DFT results

Na₃SbO₄ (space group P4̄3n), (111)-plane biaxial strain: -1%
functional: r²SCAN
average volume per atom: 14.8 Å³/atom
lab value: unstrained Na3SbO4 (P2/c): volume = 12.21 Å³/atom (diffraction)

hafnium zirconium oxide (Hf₃ZrO₈) (space group Amm2), uniaxially strained by -0.8% along [010]
functional: PBEsol
remark: doubtful
hole eff. mass (directional harmonic avg.): 1.157 m₀

InC (space group P63mc)
functional: r²SCAN
remark: without LO-TO splitting
top zone-centre optical mode: 567 cm^-1

Ni₂PtCuAl₂ intermetallic (space group P4̄m2), 20 GPa
functional: PBEsol
DOS within ~0.2 eV of EF: 0.562 states/eV per atom

Ga3AlO6 (space group R3), -0.8% biaxial strain in the (0001) plane
functional: r²SCAN
hole eff. mass (directional harmonic avg.): 1.414 m₀
E_strained − E_unstrained: 1.812 meV per atom
average in-plane stress (tensile positive): -4.105 GPa

Cu2WS4 (space group P-42m), +3% biaxial strain in the (001) plane
functional: PBE0
theoretical Eg (direct): 3.279 eV

magnesium mercury fluoride (Mg₃HgF₈) (space group Pmmm)
functional: PBEsol
remark: without LO-TO splitting
top zone-centre optical mode: 589 cm^-1

Hf₂Ti₃CN₄ (space group R3m), +0.75% shear deformation between [0001] and [11̄00]
functional: SevenNet-l3i5 (machine-learned potential)
E_strained − E_unstrained: 0.294 meV per atom
τ: 1.183 GPa

Mg₆InSn intermetallic (space group P4/mmm)
functional: LDA
average volume per atom: 22.0 Å³/atom

ZnGeO3 (space group Pnma)
functional: r²SCAN
calculated density: 6.636 g/cm3
average nearest-neighbor distance ⟨dNN⟩: 1.917 Å
a: 5.083 Å
b: 7.324 Å
cell parameter along the c axis: 5.002 Å
d_min(Zn–any atom): 2.018 Å

C (space group P43212)
functional: HSE06@PBE
theoretical Eg (direct): 6.861 eV
lab value: C (diamond, Fd-3m): smallest direct gap = 7.5 eV (approximate)

Cs2SnBr6 (space group Fm-3m), on the lattice of Cs2SnI6
functional: PET-MAD-S 1.6 (machine-learned potential)
B0: 3 GPa

LiZnP (space group F-43m), +2.25% uniaxial strain along [110]
functional: PBEsol
hole eff. mass (directional harmonic avg.): 0.221 m₀
E_strained − E_unstrained: 2.977 meV per atom
uniaxial stress (tension positive): 2.845 GPa

SiO₂ (space group Ima2), (001)-plane biaxial strain: -1.6%
functional: HSE06@PBE
theoretical Eg (direct): 7.706 eV
lab value: unstrained SiO2 (P42/mnm): optical gap = 8.75 eV (single crystal, 290 K, optical absorption threshold)

Pd₂InAl₃ intermetallic (space group Fmm2), (100)-plane biaxial strain: +1%
functional: PBEsol
a: 5.338 Å
b: 8.976 Å
cell parameter along the c axis: 8.561 Å
calculated density: 6.616 g/cm3
average nearest-neighbor distance ⟨dNN⟩: 2.644 Å
minimum first-shell coordination distance d_min of Pd: 2.607 Å

scandium indium nitride (Sc₂InN₃) (space group C2/m), +1.5% shear deformation between [010] and [100]
functional: MACE-MPA-0 (machine-learned potential)
E_strained − E_unstrained: 1.156 meV per atom
τ: 2.066 GPa